Calculated properties

According to DFT (LDA), orthorhombic GaAl4As5 (space group Imm2) has a V/N of 22.4 Å³ per atom.
At the Stillinger-Weber (force field) level, trigonal CdHgSSe (space group P3m1) (-2% biaxial strain in the (0001) plane) shows a lowest q = 0 optical phonon frequency ν_opt (minus sign if imaginary) of 64.92 1/cm.
According to MACE-MPA-0 (machine-learned potential), a 2D sheet of CuSn3O4 (+3% uniaxial strain in its plane, at right angles to a shortest lattice vector) has a strain energy per atom of 5.836 meV atom⁻¹ and a uniaxial membrane stress (negative in compression) of 1.673 N/m.
At the DFT-r2SCAN level, a 2D sheet of WReS4 (+1% uniaxial strain along a shortest lattice vector) shows an a-axis length of 3.269 Å, a b of 5.500 Å, an average nearest-neighbour interatomic distance of 2.388 Å, a vertical distance between the top and bottom atoms of 3.121 Å, a shortest bond length from Re to its first coordination sphere of 2.370 Å and a distance from Re to its farthest first-shell neighbor of 2.404 Å.
At the PET-OMAD-S (machine-learned potential) level, rhombohedral Mg2Cd4ZnSe7 (space group R3m) (+2% uniaxial strain along [0001]) shows a strain energy per atom of 1.999 meV atom⁻¹ and a longitudinal stress in uniaxial tension (+) or compression (−) of 1.228 GPa.
At the MACE-MPA-0 (machine-learned potential) level, Ge2SbBiS5 (space group P3m1) (remark: doubtful: it includes the strain energy of another functional's geometry) shows a heat of formation of -0.24 eV atom⁻¹.
According to PET-OMAD-S (machine-learned potential), A15 Nb3Ga (space group Pm-3n) (+3% uniaxial strain along [001]) has a V/N of 17.0 Å³ per atom. In experiments on unstrained Nb3Ga (Pm-3n), the volume is 17.21 Å³/atom (diffraction).
According to GFN1-xTB (tight binding), rhombohedral IrNi3Si8 (space group R-3m) (+2.4% biaxial strain in the (0001) plane) has a V/N of 15.7 Å³ per atom.
At the PET-OMat-S (machine-learned potential) level, tetragonal PtNiGeSi (space group P4mm) shows a V/N of 14.1 Å³ per atom.
According to DFT-PBEsol, a 2D sheet of Pd2SeTe has a computed energy band gap of 0.00 eV.
At the r²SCAN+rVV10 level, h-BN (space group P63/mmc) shows a V/N of 8.8 Å³ per atom. When BN (P63/mmc) is measured, the volume is 9.04 Å³/atom (diffraction).
At the rSCAN level, tetragonal BaAl2ZrO6 (space group I-42m) shows a heat of formation of -3.16 eV atom⁻¹.
At the DFT-r2SCAN level, Cs2ThF6 (space group P-62m) shows a computed energy band gap of 7.02 eV.
At the DFT-PBE level, tetragonal Dy6Mn7Al16 (space group I4/mmm) shows a V/N of 17.6 Å³ per atom.
According to DFT-HSE06, a 2D sheet of Pb2CrWTe6 has a maximum atom-resolved spin moment of 3.187 μB.
According to DFT-r2SCAN, tetragonal Ba2SnZrO6 (space group P4/mmm) has an electron effective mass m* of 0.33 m0.
At the PBE+D3(BJ) level, 1T-TiTe2 (space group P-3m1) (+2% biaxial strain in the (0001) plane) shows an a-axis length of 3.772 Å, a lattice parameter c of 6.297 Å, a mass density of 6.484 g/cc, an average nearest-neighbour interatomic distance of 2.762 Å, a shortest bond length from Te to its first coordination sphere of 2.762 Å and a distance from Te to its farthest first-shell neighbor of 2.762 Å. Experimentally, unstrained TiTe2 (CdI2 type, P-3m1) has a density of 6.26 g/cm³ (X-ray diffraction). Experimentally, unstrained TiTe2 (hexagonal, P-3m1) has a = 3.76 Å.
At the PBE+D3(BJ) level, δ-GaSe (space group P63mc) shows a heat of formation of -0.56 eV atom⁻¹. As measured, GaSe (P-6m2) has a formation enthalpy of -159 kJ/mol, or -0.824 eV/atom (298 K).
At the PBE+D3(BJ) level, trigonal VNb3S4Se4 (space group P-3m1) (-1% biaxial strain in the (0001) plane) shows an a-axis length of 3.309 Å, a lattice parameter c of 23.68 Å, a mass density of 5.721 g/cc, an average nearest-neighbour interatomic distance of 2.485 Å, a shortest bond length from Se to its first coordination sphere of 2.474 Å and a distance from Se to its farthest first-shell neighbor of 2.587 Å.
According to SevenNet-0 (machine-learned potential), trigonal WMo2CrN4 (space group P-3m1) has a V/N of 9.9 Å³ per atom.
According to rSCAN, HfTlAlBi2 (space group P-4m2) (-2.4% biaxial strain in the (100) plane) has a DOS within ~0.2 eV of E_F of 0.615 states/eV per atom.
According to DFT-PBEsol, orthorhombic PbAl2ZrO6 (space group Imm2) has a V/N of 10.5 Å³ per atom.
At the DFT-PBE level, a 2D sheet of Mn2PAsS6 shows a heat of formation of -0.32 eV atom⁻¹.
According to DFT-r2SCAN, tetragonal Cs2MnHgF6 (space group I4/mmm) has a magnetic moment of 0.00 μB per atom.
At the DFT-PBE level, trigonal Ga3AlN3P (space group P3m1) shows an a-axis length of 3.361 Å, a lattice parameter c of 11.17 Å, a mass density of 4.696 g/cc and an average nearest-neighbour interatomic distance of 1.995 Å.
According to DFT-PBEsol, trigonal Cd2SSe (space group P3m1) (+1.5% uniaxial strain along [11-20]) has a hole effective mass (harmonic mean over directions) of 0.227 m0, a strain energy per atom of 0.778 meV atom⁻¹ and a longitudinal stress in uniaxial tension (+) or compression (−) of 0.684 GPa.
According to DFT-PBEsol, rhombohedral BaSnS2 (space group R-3m) (on the lattice of PbSnS2) has a bulk modulus B of 88 GPa.
At the r²SCAN+D3(BJ) level, monoclinic Mo4SSe7 (space group Pm) (-3% biaxial strain in the (001) plane) (remark: doubtful) shows an electron effective mass m* of 0.48 m0.
At the PBE0 level, SnZrSSe3 (space group P3m1) shows a computed energy band gap of 1.76 eV.
According to DFT-PBEsol, tetragonal Zn4GeSiO8 (space group I-4) (+1.5% uniaxial strain along [001], other dimensions held) has a strain energy per atom of 0.845 meV atom⁻¹ and a longitudinal stress in uniaxial tension (+) or compression (−) of 2.456 GPa.
According to DFT-r2SCAN, tetragonal Sr2TiVO6 (space group P4/mmm) (+0.75% shear strain between [100] and [001]) has a DOS within ~0.2 eV of E_F of 0.182 states/eV per atom, a spin polarization ratio near the Fermi energy of 99.46 %, a maximum atom-resolved spin moment of 0.982 μB, a strain energy per atom of 0.249 meV atom⁻¹ and a shearing stress of 0.915 GPa.
At the MACE-MPA-0 (machine-learned potential) level, cubic Pt3Fe (space group Pm-3m) (on the lattice of Ni3Fe) shows a lowest q = 0 optical phonon frequency ν_opt (minus sign if imaginary) of 195.2 1/cm.